Computed values

niobium phosphide (space group P-6m2, #187), on the lattice of MoP
functional: PET-OMat-S (machine-learned potential)
elastic constant C44: 247.7 GPa
ν_VRH: 0.292
polycrystalline P-wave velocity: 8.031 km s⁻¹
transverse sound velocity vt of the polycrystalline aggregate: 4.356 km s⁻¹
ΘD (elastic): 593.5 K

InAlS3 (space group P63/mmc, #194)
functional: PET-OMat-S (machine-learned potential)
elastic constant C44: 42.68 GPa

MgGa3 (space group Pm-3m, #221)
functional: rev-vdW-DF2
elastic constant C44: 11.74 GPa
ν_VRH: 0.390
polycrystalline P-wave velocity: 3.501 km s⁻¹
transverse sound velocity vt of the polycrystalline aggregate: 1.486 km s⁻¹
ΘD (elastic): 189.3 K

Cr3NiPb4 (space group P-3m1, #164)
functional: SevenNet-l3i5 (machine-learned potential)
elastic constant C44: 38.50 GPa
ν_VRH: 0.366
polycrystalline P-wave velocity: 2.904 km s⁻¹
transverse sound velocity vt of the polycrystalline aggregate: 1.334 km s⁻¹
ΘD (elastic): 157.2 K

CsPbIF2 (space group P4/mmm, #123)
functional: SevenNet-l3i5 (machine-learned potential)
elastic constant C44: 5.14 GPa
ν_VRH: 0.304

CaSrGe2O6 (space group P4/mmm)
functional: PBE+D3(BJ)
elastic constant C44: 135.0 GPa

SrCaFe2O6 (space group P4/mmm)
functional: SevenNet-l3i5 (machine-learned potential)
elastic constant C44: 61.60 GPa

HgZnS2 (space group P63mc, #186)
functional: PET-MAD-S 1.6 (machine-learned potential)
elastic constant C44: 18.37 GPa
ν_VRH: 0.355
polycrystalline P-wave velocity: 3.851 km s⁻¹
transverse sound velocity vt of the polycrystalline aggregate: 1.826 km s⁻¹
ΘD (elastic): 216.1 K

Sn5Ge4Si (space group R3m)
functional: GFN1-xTB (tight binding)
elastic constant C44: 17.08 GPa

3R graphite (carbon), started as R-3m (form 1)
functional: LDA
elastic constant C44: 6.17 GPa
ν_VRH: 0.212
expt.: C (diamond, Fd-3m): Poisson's ratio 0.068 (treated as isotropic solid)

FeRe2CSn (space group P4/mmm, #123)
functional: MACE-MPA-0 (machine-learned potential)
remark: not the ground state
elastic constant C44: 75.16 GPa

Bi2RuFeO6 (space group R3, #146)
functional: SevenNet-l3i5 (machine-learned potential)
elastic constant C44: 42.44 GPa

SnSi2Ge3 (space group P3m1, #156)
functional: LDA
remark: doubtful
elastic constant C44: 42.23 GPa
ν_VRH: 0.232
Vickers hardness (empirical model): 7.108 GPa
polycrystalline P-wave velocity: 5.342 km s⁻¹
transverse sound velocity vt of the polycrystalline aggregate: 3.154 km s⁻¹
ΘD (elastic): 366.0 K

Sc4InN5 (space group R-3m)
functional: PET-MAD-S 1.6 (machine-learned potential)
elastic constant C44: 126.6 GPa
ν_VRH: 0.206
polycrystalline P-wave velocity: 8.592 km s⁻¹
transverse sound velocity vt of the polycrystalline aggregate: 5.227 km s⁻¹
ΘD (elastic): 761.4 K

ScInAl2O6 (space group R3, #146)
functional: SevenNet-0 (machine-learned potential)
elastic constant C44: 80.58 GPa
ν_VRH: 0.284
polycrystalline P-wave velocity: 7.573 km s⁻¹
transverse sound velocity vt of the polycrystalline aggregate: 4.161 km s⁻¹
ΘD (elastic): 634.4 K

Ba3CaMn4O12 (space group P-3m1, #164)
functional: PET-OMat-S (machine-learned potential)
remark: not the ground state
elastic constant C44: 49.54 GPa

Ga4TeSe2S (space group R3m, #160)
functional: PET-OMat-S+D3(BJ) (machine-learned potential)
elastic constant C44: 10.64 GPa
ν_VRH: 0.243

Li2TaNbO6 (space group R-3)
functional: SevenNet-l3i5 (machine-learned potential)
elastic constant C44: 95.81 GPa
ν_VRH: 0.244
polycrystalline P-wave velocity: 6.593 km s⁻¹
transverse sound velocity vt of the polycrystalline aggregate: 3.838 km s⁻¹
ΘD (elastic): 569.4 K

Ge3SSe2 (space group P-3m1, #164)
functional: GGA-PBE
elastic constant C44: 62.06 GPa
ν_VRH: 0.194
polycrystalline P-wave velocity: 4.859 km s⁻¹
transverse sound velocity vt of the polycrystalline aggregate: 2.996 km s⁻¹
ΘD (elastic): 351.6 K

delta′-niobium nitride, started as P63/mmc
functional: PET-MAD-S 1.6 (machine-learned potential)
elastic constant C44: 172.2 GPa
ν_VRH: 0.198
polycrystalline P-wave velocity: 7.603 km s⁻¹
transverse sound velocity vt of the polycrystalline aggregate: 4.665 km s⁻¹
ΘD (elastic): 695.2 K
expt.: NbN (hexagonal epsilon-NbN, P63/mmc): Poisson's ratio 0.272 (ceramic, 300 K, ultrasonic interferometry), longitudinal speed of sound 8.77 km/s (ceramic, 300 K, ultrasonic interferometry), transverse speed of sound 4.91 km/s (ceramic, 300 K, ultrasonic interferometry); NbN (phase not stated): Debye temperature 309 K

WZn3 (space group Pm-3m, #221)
functional: GGA-PBE
elastic constant C44: 120.1 GPa
ν_VRH: 0.264
polycrystalline P-wave velocity: 5.150 km s⁻¹
transverse sound velocity vt of the polycrystalline aggregate: 2.915 km s⁻¹
ΘD (elastic): 398.8 K

Pb2TiRuO6 (space group P4/mmm, #123)
functional: PET-OMat-S (machine-learned potential)
elastic constant C44: 68.06 GPa

beta-AgMgSb (space group P4/nmm, #129)
functional: PET-OMat-S (machine-learned potential)
elastic constant C44: 14.20 GPa
ν_VRH: 0.373
polycrystalline P-wave velocity: 3.560 km s⁻¹
transverse sound velocity vt of the polycrystalline aggregate: 1.603 km s⁻¹
ΘD (elastic): 189.7 K
expt.: AgMgSb (I-4c2): transverse speed of sound 1.715 km/s; AgMgSb (phase not stated): longitudinal speed of sound 3708 m/s, or 3.708 km/s (polycrystal)

Rb2MgF4 (space group I4/mmm, #139), on the lattice of K2MgF4
functional: PET-MAD-S 1.6 (machine-learned potential)
elastic constant C44: 11.18 GPa
ν_VRH: 0.347

boron antimonide (space group P-6m2, #187)
functional: LDA
elastic constant C44: 5.76 GPa

SnGeO3 (space group R32, #155)
functional: MACE-MPA-0+D3(BJ) (machine-learned potential)
elastic constant C44: 31.66 GPa

fcc platinum
functional: GGA-PBE
elastic constant C44: 65.71 GPa
ν_VRH: 0.396
polycrystalline P-wave velocity: 3.925 km s⁻¹
transverse sound velocity vt of the polycrystalline aggregate: 1.631 km s⁻¹
ΘD (elastic): 219.8 K
expt.: C44 76.5 GPa (single crystal, 300 K), Poisson's ratio 0.39 (298 K, annealed), longitudinal speed of sound 3.96 km/s (298 K), transverse speed of sound 1.76 km/s, Debye temperature 240 K (calorimetric, low-temperature limit)

Co3GeSi4 (space group R3, #146)
functional: GFN1-xTB (tight binding)
elastic constant C44: 18.29 GPa
ν_VRH: 0.429
polycrystalline P-wave velocity: 5.460 km s⁻¹
transverse sound velocity vt of the polycrystalline aggregate: 1.925 km s⁻¹
ΘD (elastic): 276.5 K

SnGe4S5 (space group R3m, #160)
functional: PET-OMat-S (machine-learned potential)
elastic constant C44: 32.73 GPa
ν_VRH: 0.251
polycrystalline P-wave velocity: 3.888 km s⁻¹
transverse sound velocity vt of the polycrystalline aggregate: 2.242 km s⁻¹
ΘD (elastic): 264.7 K

FeIr2Ni (space group P-6m2, #187)
functional: SevenNet-l3i5 (machine-learned potential)
elastic constant C44: 70.76 GPa
ν_VRH: 0.367
polycrystalline P-wave velocity: 5.241 km s⁻¹
transverse sound velocity vt of the polycrystalline aggregate: 2.400 km s⁻¹
ΘD (elastic): 346.3 K

Bi2Te3 (space group R-3m)
functional: GFN1-xTB (tight binding)
elastic constant C44: 39.98 GPa
ν_VRH: 0.362
expt.: C44 27.38 GPa (single crystal, 300 K)

rocksalt lanthanum monotelluride
functional: LDA
elastic constant C44: 7.04 GPa
ν_VRH: 0.343